Measurements on unstrained Mg2Pb (Fm-3m) find a volume of 26.62 Å³/atom (diffraction). Within PBEsol, Mg2Pb [Fm-3m] (ε_[110] = -1%, uniaxial) is found to have an atomic volume of 26.4 Å³/atom.

Bi2IrAlO6 [P4/mmm] was studied in PBEsol+U, where its atomic volume equals 11.5 Å³/atom.

NaAgNb2O6 [R3] was studied in PBEsol, where its atomic volume equals 12.0 Å³/atom.

Within PBE, TiCr2Ga6 [C222] is found to have an atomic volume of 15.9 Å³/atom.

LiMgIn2 [F-43m] (under an applied pressure of 6 GPa) was studied in optB88-vdW, where its atomic volume equals 20.4 Å³/atom.

Experiment gives unstrained Li (P63/mmc) a volume of 21.34 Å³/atom (78 K, diffraction). Within optB88-vdW, hcp Li (ε_[11-20] = -1%, uniaxial) is found to have an atomic volume of 19.7 Å³/atom.

Within GFN1-xTB (tight binding), CoNi3Si8 [Imma] is found to have an atomic volume of 14.9 Å³/atom.

Experiment gives InSb (F-43m) a volume of 33.85 Å³/atom (diffraction). InSb [Pmmn] was studied in PET-OMat-S (machine-learned potential), where its atomic volume equals 28.6 Å³/atom.